Calculated properties

1. Mg6MnO8 (Fm-3m, no. 225): hybrid DFT (HSE06) formation energy -2.62 eV per atom
2. W3Si2O13 (P31m): r²SCAN+U theoretical least direct gap 3.41 eV
3. ErSiS (P3m1, no. 156): DFT (r2SCAN) shear modulus 51 GPa, Young's modulus 130 GPa
4. Ti3Mo4C7(01-18) surface (R-3m, no. 166): DFT (r2SCAN) work function 3.78 eV
5. CaGeSi (P-6m2): DFT (r2SCAN) volume 21.8 Å³ per atom
6. Te2Se (P2_12_12, no. 18), temperature: 300, bands: hse06, carriers: holes, doping: 19: r²SCAN's bands fitted to HSE06's (with spin-orbit coupling) band gap of the bands used, in HSE06 with spin-orbit coupling 1.62 eV
7. MgSiSb2 (I-42d, no. 122), temperature: 300: Boltzmann equation in PET-MAD, on a structure that the potential relaxed and DFT didn't share of the lattice thermal conductivity that is tunnelling between modes at 300 K by the Boltzmann equation in a learned potential 0.80 %, share of the heat-carrying phonons' scattering that is by four-phonon collisions at 300 K by the Boltzmann equation in a learned potential 13.7 %, free path beyond which half of the heat is carried at 300 K by the Boltzmann equation in a learned potential 162.7 nm, lattice thermal conductivity along a at 300 K by the Boltzmann equation in a learned potential 10.08 W/(m K), lattice thermal conductivity along b at 300 K by the Boltzmann equation in a learned potential 10.08 W/(m K), lattice thermal conductivity along c at 300 K by the Boltzmann equation in a learned potential 11.24 W/(m K)
8. Lu2ZrN3 (P-3m1, no. 164): DFT (r2SCAN) bulk modulus 214 GPa
9. FeAlTiO5 (Cmc2_1, no. 36): Boltzmann equation in r²SCAN+U (remark: without scattering by spins) ratio of the best direction's lattice thermal conductivity to the worst's at 300 K by the Boltzmann equation in r2SCAN+U 1.26, lattice thermal conductivity in its worst direction at 300 K by the Boltzmann equation in r2SCAN+U 9.63 W/(m K), mean lattice thermal conductivity at 300 K by the Boltzmann equation in r2SCAN+U 10.63 W/(m K)
10. Li5Ti8O16 (R-3m, no. 166): DFT (r2SCAN) least plasma energy over polarisations 1.91 eV, ratio of the second-greatest to the greatest of the three principal plasma energies 1, share of sunlight that a flat surface absorbs 71 %, transmittance of daylight through a film 200 nm thick 77 %, plasmonic quality −ε1/ε2 at 555 nm 0.00, reflectance at 555 nm 4 %
11. FeOsO4 (I4_1md, no. 109): r²SCAN+U with independent particles and r²SCAN+U's gap, at long wavelengths long-wave birefringence by independent particles 0.253, long-wave refractive index by independent particles 3.50
12. Tl3AsO4 (P6_3, no. 173), temperature: 300: Boltzmann equation in r²SCAN mean lattice thermal conductivity at 300 K by the Boltzmann equation in r2SCAN 0.62 W/(m K), lattice thermal conductivity in its worst direction at 300 K by the Boltzmann equation in r2SCAN 0.45 W/(m K), ratio of the best direction's lattice thermal conductivity to the worst's at 300 K by the Boltzmann equation in r2SCAN 2.17, mean width of the phonons, as a share of their frequency, in r2SCAN at 300 K 5.2 %, share of the lattice thermal conductivity that is tunnelling between modes in r2SCAN at 300 K 28 %
13. Ni3C(01-12) surface (R-3c, no. 167), spin polarization neglected: DFT (r2SCAN) surface energy 2.00 J/m²
14. SrRh2Bi2 (P4/nmm): DFT (r2SCAN) density 9.79 g/cm³, energy above competing phases 14 meV/atom, cohesive energy 3.92 eV/atom, states at Fermi level 0.57 per eV per atom
15. ZrCoBi (F-43m, no. 216): DFT (r2SCAN) lattice thermal conductivity along a at 300 K by the Boltzmann equation in r2SCAN 17.20 W/(m K), lattice thermal conductivity along b at 300 K by the Boltzmann equation in r2SCAN 17.20 W/(m K), lattice thermal conductivity along c at 300 K by the Boltzmann equation in r2SCAN 17.20 W/(m K), free path beyond which half of the heat is carried at 300 K by the Boltzmann equation in r2SCAN 59.9 nm, mean lattice thermal conductivity with one isotope of each element at 300 K by the Boltzmann equation in r2SCAN 17.51 W/(m K), share of the heat-carrying phonons' scattering that is by four-phonon collisions at 300 K by the Boltzmann equation in r2SCAN 4.0 % [expt.: thermal conductivity = 16.2 W/(m K) (polycrystal, 98.1% dense, 295 K, less the electrons' part, laser flash), thermal conductivity = 9 W/(m K) (polycrystal, 295 K, less the electrons' part)]
16. Sr3LaO4 (P4/mmm, no. 123): DFT (r2SCAN) net magnetic moment 0.00 μB per atom
17. ZnTa2O6 (P4_2/nmc, no. 137): r²SCANh volume 11.9 Å³ per atom [expt.: ZnTa2O6 (Pbcn): volume = 11.32 Å³/atom (diffraction)]
18. Ag3Mg2AuGe2Te8(102) surface (P-4, no. 81): r²SCAN+rVV10 surface energy 0.42 J/m²
19. SrGe3Se4 (R3m, no. 160): B3LYP volume 30.6 Å³ per atom
20. LiScAl2 (F-43m, no. 216): r²SCAN+rVV10 net magnetic moment 0.00 μB per atom
21. Ni2Al2O7(100) surface (C2/m, no. 12), spin polarization neglected: DFT (r2SCAN) ionization potential 8.26 eV
22. IrPS (Pmn2_1, no. 31): DFT (r2SCAN) volume 15.6 Å³ per atom
23. ZrSnO4 (Cmmm, no. 65): DFT (PBEsol) volume 12.5 Å³ per atom
24. Hf3NbB2BiS (P3m1, no. 156): DFT (r2SCAN) net magnetic moment 0.00 μB per atom